Calculated properties

When niobium gallium carbide MAX phase is calculated with WC, the density of states within about 0.2 eV of the Fermi level is 0.428 states/eV per atom. When NaPb3 (space group Pm-3m, no. 221) is calculated with DFT-PBE, the density of states within about 0.2 eV of the Fermi level is 0.535 states/eV per atom. We ran PBEsol+D3(BJ) on diamond cubic tin and found that its density of states within about 0.2 eV of the Fermi level is 0.065 states/eV per atom. We ran BLYP on Au (space group Fm-3m) (+3% biaxial strain in the (110) plane) and found that its density of states within about 0.2 eV of the Fermi level is 0.295 states/eV per atom, its mean Fermi velocity is 13.66 10⁵ m/s, its Drude plasma energy (mean over directions) is 8.513 eV, its resistivity times mean free path, ρλ (mean over directions) is 9.332 10⁻¹⁶ Ω m² and its mean in-plane stress, positive in tension is 3.419 GPa. Experimentally, unstrained Au (Fm-3m) has a plasma energy of 9 eV (Drude, interband term separate). We ran r2SCAN+SOC on TiTaNb2 (space group Fm-3m, no. 225) and found that its density of states within about 0.2 eV of the Fermi level is 1.784 states/eV per atom and its mean Fermi velocity is 4.126 10⁵ m/s. We ran DFT-r2SCAN on TaWMo2 (space group Fm-3m, no. 225) and found that its density of states within about 0.2 eV of the Fermi level is 0.436 states/eV per atom, its mean Fermi velocity is 7.520 10⁵ m/s, its shear modulus (Hill average) is 119.9 GPa, its Young's modulus (Hill average) is 313.2 GPa, its elastic constant C11 is 480.1 GPa and its elastic constant C12 is 164.2 GPa. We ran PW91 on Li5Zr2 (space group R-3m, no. 166) and found that its density of states within about 0.2 eV of the Fermi level is 0.747 states/eV per atom. When blue gold (AuIn2) (-3% biaxial (001) strain at constant perpendicular cell length) is calculated with LDA+SOC, the density of states within about 0.2 eV of the Fermi level is 0.325 states/eV per atom and the mean Fermi velocity is 11.28 10⁵ m/s. We ran DFT-PBEsol on B27 titanium monosilicide and found that its density of states within about 0.2 eV of the Fermi level is 0.297 states/eV per atom, its shear modulus (Hill average) is 104.9 GPa, its Young's modulus (Hill average) is 257.0 GPa, its Poisson's ratio (Hill average) is 0.225, its longitudinal speed of sound in a polycrystal is 8.247 km/s and its transverse speed of sound in a polycrystal is 4.914 km/s. In the lab, it shows a Young's modulus of 264 GPa (polycrystal, nanoindentation at 50 mN). We ran PW91 on WRuSi (space group F-43m, no. 216) (remark: doubtful) and found that its density of states within about 0.2 eV of the Fermi level is 0.080 states/eV per atom. When HfWN (space group P3m1, no. 156) is calculated with DFT-PBEsol, the density of states within about 0.2 eV of the Fermi level is 0.297 states/eV per atom, the mean Fermi velocity is 6.468 10⁵ m/s, the shear modulus (Hill average) is 138.1 GPa, the Young's modulus (Hill average) is 352.4 GPa, the elastic constant C11 is 456.9 GPa and the elastic constant C12 is 122.2 GPa. When Pt2Si (space group I4/mmm) (+3% biaxial strain in the (001) plane) is calculated with DFT-r2SCAN, the density of states within about 0.2 eV of the Fermi level is 0.452 states/eV per atom, the mean Fermi velocity is 6.344 10⁵ m/s, the Drude plasma energy (mean over directions) is 6.841 eV, the Drude plasma energy (in the basal plane) is 7.205 eV, the Drude plasma energy (along c) is 6.049 eV and the resistivity times mean free path, ρλ (mean over directions) is 9.672 10⁻¹⁶ Ω m².